Computed values

crystal & symmetry & case & theory & remark & result & experiment \\
\hline
In3Fe & P4_2/mnm, #136 & lattice fixed to that of RuIn3 & HSE & - & calculated energy band gap 0.00 eV & - \\
R-niobium(V) oxide & - & +2% equibiaxial strain in (010) & MACE-MPA-0+D3(BJ) (machine-learned potential) & - & strain energy 7.747 meV/atom; average in-plane stress (tensile positive) 4.075 GPa & - \\
WNb2Se6 & C2/m, #12 & - & r2SCAN+SOC & - & calculated energy band gap 0.00 eV & - \\
ZnMg3STeSe2 & Amm2, #38 & - & B1WC & - & volume per atom 25.6 A^3/atom & - \\
Al2AuCuS4 & I-4, #82 & P = 2 GPa & MVS & - & effective mass of electrons 0.25 mₑ & - \\
sulphur dioxide & Cc, #9 & - & r2SCAN0 & - & calculated energy band gap 5.43 eV & - \\
AlCuCoTi & F-43m, #216 & - & HSE & - & ΔEf -0.26 eV/atom & - \\
chalcopyrite copper aluminum sulfide & - & +6.75% [100]/[001] shear strain & r²SCAN & - & direction-averaged hole mass mh (harmonic mean) 0.898 mₑ; strain energy 13.82 meV/atom; tangential stress 3.586 GPa & unstrained CuAlS2 (I-42d): hole mass = 1.1 m_e (single crystal, heavy holes, topmost valence band V1, from exciton translation mass 1.0-1.3, exciton reflectivity analysis) \\
Ga3InP2Sb2 & Cmm2, #35 & Cmm2-ordered & HSE & - & calculated energy band gap 0.57 eV & - \\
V2Ti2SSe7 & P3m1, #156 & - & rev-vdW-DF2 & - & volume per atom 20.6 A^3/atom & - \\
In6CuSb2 & P-62m, #189 & P-62m ordering, 42% unlike pairs & BEEF-vdW & doubtful: it includes the strain energy of another functional's geometry & energy measured from that of the P-62m ordering with an unlike-pair fraction of 50% 31.94 meV/atom & - \\
lead(IV) oxide & I4_1/amd, #141 & +1% equibiaxial strain in (100) & optPBE-vdW & - & volume per atom 17.1 A^3/atom & unstrained PbO2 (P42/mnm): volume = 13.88 Å³/atom (diffraction) \\
Au2U & P6/mmm, #191 & - & HISS & not the ground state; doubtful: it relaxed to a cell whose proportions differ from the given one's by over 8% & calculated energy band gap 0.00 eV & - \\
PbCdLi2O4 & P2/m, #10 & - & GGA-PBEsol & doubtful: it relaxed to a cell whose proportions differ from the given one's by over 8% & volume per atom 11.6 A^3/atom & - \\
AlY3Te6 & R-3, #148 & P = 1 GPa & HSE & - & volume change -2.750 % & - \\
SnCdPb2Te4 & P4mm, #99 & P4mm ordering, 29% unlike pairs & GGA-PBEsol & doubtful & density of states N(E) averaged over approximately EF ± 0.4 eV 0.209 states/eV per atom & - \\
AlIrVLi & F-43m, #216 & - & SCAN+rVV10 & - & ΔEf -0.78 eV/atom & - \\
Rb2CuBrCl2I & Amm2 & - & GGA-PBEsol & not the ground state; doubtful: two programs disagree under PBEsol & largest on-site spin moment 0.391 μB & - \\
SnSc5ZrIn & Amm2, #38 & - & HSE & - & ΔEf -0.39 eV/atom & - \\
Ag2PdO & Cmcm, #63 & - & MACE-MPA-0 (machine-learned potential) & - & isotropic shear modulus μ (Hill approximation) 12.75 GPa; E_Hill 36.29 GPa; Poisson's ratio (Hill) 0.423; polycrystalline longitudinal sound velocity 3.245 km s⁻¹; transverse elastic wave velocity in the polycrystal 1.185 km s⁻¹; θD^el 160.8 K & - \\
B6As5Sb & Pm, #6 & - & r²SCAN & - & calculated minimum direct energy gap 1.248 eV & - \\
InSc2O & R-3m, #166 & P = 3 GPa & LDA & - & calculated energy band gap 0.00 eV & - \\
C16H4Cl4N4 & P-1, #2 & P = 6 GPa & rVV10 & doubtful & direction-averaged hole mass mh (harmonic mean) 1.927 mₑ & - \\
TiSi2-type titanium digermanide & - & uniaxial [100] strain of +2% & r²SCAN & - & volume per atom 16.1 A^3/atom & unstrained TiGe2 (Fddd): volume = 15.97 Å³/atom (diffraction) \\
SiO2 & P21/c & - & HSE & doubtful & direction-averaged hole mass mh (harmonic mean) 2.745 mₑ & - \\
Ti4W & C2/m, #12 & - & MACE-MPA-0 (machine-learned potential) & - & ΔEf 0.01 eV/atom & - \\
CaPdInGe & R3m & - & r²SCAN & - & volume per atom 23.4 A^3/atom & - \\
GaZnNb & P6_3/mmc, #194 & - & r2SCAN+D3(BJ) & - & ΔEf -0.18 eV/atom & - \\
Si2H7NS & Cc, #9 & +1.5% biaxial strain in (001), no Poisson relaxation & rVV10 & - & strain energy 0.660 meV/atom; average in-plane stress (tensile positive) 0.461 GPa & - \\
Mo2WTaSe8 & P-6m2, #187 & -3% equibiaxial strain in (0001) & r2SCAN+rVV10 & - & unit-cell edge length a 3.247 Å; c 26.46 Å; crystal density 8.171 g/cc; mean distance to the closest neighbouring atom 2.528 Å; minimum first-shell coordination distance d_min of Mo 2.517 Å; maximum first-shell bond length around molybdenum 2.518 Å & - \\
C4H8N10O8 & P-1, #2 & -3% equibiaxial strain in (001) & DD-r2SCANH & - & calculated minimum direct energy gap 5.403 eV & - \\
In2AlGaSe6 & R3m & -1.5% uniaxial strain along [11-20] & HSE06+D3(BJ) & - & calculated minimum direct energy gap 1.429 eV & - \\